1. AuTlBr4 [C2/m, monoclinic], Ga dopant on a Tl site, 12.5% Ga-doped: r²SCAN+rVV10 computed largest E_g near the Fermi energy 0.871 eV, computed energy of the lowest unoccupied state relative to the highest occupied state 0.871 eV
2. Mg2Cd2SeTe3 [R3m, rhombohedral], Hg dopant on a Cd site (next to 4 Te), 1 out of 8: DFT (r2SCAN) computed largest E_g near the Fermi energy 1.058 eV, computed energy of the lowest unoccupied state relative to the highest occupied state 1.058 eV
3. CdHg3Zn4Te8 [Pmm2]: r²SCAN0 computed largest E_g near the Fermi energy 1.875 eV, computed energy of the lowest unoccupied state relative to the highest occupied state 1.875 eV
4. Ti3Si5C8 [Pm, monoclinic]: MGGAC computed largest E_g near the Fermi energy 1.569 eV, computed energy of the lowest unoccupied state relative to the highest occupied state 1.569 eV
5. SnSi6 [C2/m, monoclinic]: hybrid DFT (HSE06) computed largest E_g near the Fermi energy 0.660 eV, computed energy of the lowest unoccupied state relative to the highest occupied state 0.660 eV
6. GaAlO3 [Cm, monoclinic], Pb dopant on a Ga site (site 2 of 3), 1 out of 9: r²SCANh computed largest E_g near the Fermi energy 2.005 eV, computed energy of the lowest unoccupied state relative to the highest occupied state 0.852 eV, net spin magnetisation per cell 1 μB, maximum local spin moment 0.224 μB; vs experimental value: GaAlO3 (alloy, R-3c): band gap = 6.45 eV (film, XPS energy-loss onset)
7. Rb2PdH6 [Fm-3m, cubic], Cs dopant on a Rb site, 1 out of 8: hybrid DFT (HSE06) computed largest E_g near the Fermi energy 4.430 eV, computed energy of the lowest unoccupied state relative to the highest occupied state 4.430 eV
8. Sr2CrNbO6 [C2/m]: r²SCANh (remark: not the ground state) computed largest E_g near the Fermi energy 2.829 eV, computed energy of the lowest unoccupied state relative to the highest occupied state 2.829 eV, maximum local spin moment 2.531 μB; vs experimental value: Sr2CrNbO6 (Fm-3m): band gap = 2.36 eV (diffuse reflectance)
9. NaMg2AlS4 [I-42m, tetragonal]: DFT (r2SCAN) computed largest E_g near the Fermi energy 4.034 eV, computed energy of the lowest unoccupied state relative to the highest occupied state 4.034 eV
10. In4GaAl3N8 [Pm, monoclinic], neutral In vacancy defect (site 4 of 4), supercell size: 32 atoms: DFT-PBEsol computed largest E_g near the Fermi energy 0.209 eV, computed energy of the lowest unoccupied state relative to the highest occupied state 0.078 eV
11. vacancy-ordered double perovskite rubidium hexachloroplatinate [Fm-3m, cubic], Cs dopant on a Rb site, 1 out of 8: evGW0@r²SCAN computed largest E_g near the Fermi energy 4.848 eV, computed energy of the lowest unoccupied state relative to the highest occupied state 4.848 eV
12. dolomite-type CaCoC2O6: r²SCAN+rVV10 computed largest E_g near the Fermi energy 1.567 eV, computed energy of the lowest unoccupied state relative to the highest occupied state 1.567 eV
13. K2H2MnOF5 [P21/m, monoclinic]: revPBE0 (remark: not the ground state; doubtful) computed largest E_g near the Fermi energy 4.066 eV
14. CdZn2Te3 [C2221], B substituting for Zn (site 2 of 2), 1 in 8: DFT (r2SCAN) computed largest E_g near the Fermi energy 0.904 eV, computed energy of the lowest unoccupied state relative to the highest occupied state 0.000 eV
15. WSnS4 [P-3m1, trigonal]: HSE06+D3(BJ) computed largest E_g near the Fermi energy 0.243 eV, computed energy of the lowest unoccupied state relative to the highest occupied state 0.243 eV
16. zinc indium selenide [P-42m, tetragonal], neutral Se vacancy defect, supercell size: 28 atoms: r²SCAN+D3(BJ)-ATM computed largest E_g near the Fermi energy 1.652 eV, computed energy of the lowest unoccupied state relative to the highest occupied state 1.652 eV; vs experimental value: undoped ZnIn2Se4 (phase not stated): band gap = 1.82 eV (one of three discrepant reported values)